Simulation summary

Compound; Space group; System; Method; Remark; Result; experiment
YPr2K3S6; C2/m; -; r2SCAN; -; net moment 0.33 μB/atom; -
Ba5AsP7; Cm; -; GW (G₀W₀@r²SCAN); -; calculated smallest direct gap 1.791 eV; -
PdSr3Ba; Pm-3m; -; LAK; -; density of states within about 0.2 eV of the Fermi level 0.753 states/eV per atom; -
Sn2PtPdS8; P-1; -; r²SCAN+D3(BJ); -; energy of formation -0.52 eV/atom; -
NiRu2Hf3; P4/mmm; -; PBEsol; -; "density of states within about 0.2 eV of the Fermi level 0.680 states/eV per atom; shear modulus (Hill average) 78.08 GPa; Young's modulus (Hill average) 206.4 GPa; elastic constant C11 327.0 GPa; elastic constant C12 127.1 GPa; elastic constant C13 140.3 GPa"; -
In2Zn2NiPdTi2; P-4m2; in the Zr2PdNiZn2In2 lattice; vdW-DF-cx; -; density of states within about 0.2 eV of the Fermi level 0.570 states/eV per atom; -
NbRh5; Cmmm; -1.2% biaxial strain in the (001) plane; MS1; -; calculated band gap 0.00 eV; -
trigonal Se; P3121; uniaxially strained by +2% along [0001]; r²SCAN+D3(BJ); -; "energy relative to the unstrained cell 2.076 meV/atom; uniaxial stress, positive in tension 1.245 GPa"; -
CaK2I2Br2; Cm; -; r2SCAN; -; volume 37.8 Å³/atom; -
AlZnAuTi; Pmmm; in the TiAuZnGa lattice; HSE06; -; lowest optical phonon at the zone centre (negative if imaginary) 93.93 cm⁻¹; -
zinc-blende HgTe; -; -; PBEsol; -; volume 34.6 Å³/atom; volume = 33.50 Å³/atom (diffraction)
TlCs2Cl3; Immm; +1.5% biaxial strain parallel to (001), zero out-of-plane strain; SCAN0; -; calculated band gap 5.95 eV; -
ordered In0.6Ga0.2Al0.2P; Cm; -; PBEsol; -; energy of formation -0.31 eV/atom; -
hexagonal ZrO; P-62m; -; BEEF-vdW; -; volume 13.2 Å³/atom; ZrO (Fm-3m): volume = 12.33 Å³/atom (diffraction)
TaV; Cmmm; in the VMo lattice; OFR2; -; calculated band gap 0.00 eV; -
ordered SnSe0.75S0.25; Cm; -; r2SCAN; -; "highest zone-centre vibration of the computed cell 273.6 cm⁻¹; energy of mixing from SnS and SnSe in the I4/m structure 2.931 meV/atom"; -
SiC; Cmmm; applied [010]–[100] shear of +2.25%; HSE06+D3(BJ); -; "energy relative to the unstrained cell 0.289 meV/atom; shear stress 0.342 GPa"; -
GeSbTe3; R-3; -; optB88-vdW; -; volume 33.3 Å³/atom; -
AlAuZr; F-43m; -; PET-OMAD-S (machine-learned potential); without LO-TO splitting; top optical phonon 262 cm-1; -
Rh2LaB2P; I4/mmm; -; WC; -; density of states within about 0.2 eV of the Fermi level 0.113 states/eV per atom; -
MoN2F4; P-1; uniaxially strained by +1.6% along [100], zero transverse strain; LDA+SOC; -; "largest spin moment on one atom 1.648 μB; largest orbital moment on one atom, in size 0.178 μB"; -
SrCaF2Br2; P-1; -; PBEsol; -; mean electron mass 0.39 m_e; -
ordered Ba0.5Sr0.5MoO4; Pm; (100) plane strained biaxially by +0.8%; DSH; -; calculated band gap 7.58 eV; Ba0.5Sr0.5MoO4 (alloy, I41/a): band gap = 4.71 eV (nanostructure, UV-visible absorption)
GaPdZr; P-6m2; -; PET-OMat-S (machine-learned potential); -; lowest optical phonon at the zone centre (negative if imaginary) 90.68 cm⁻¹; -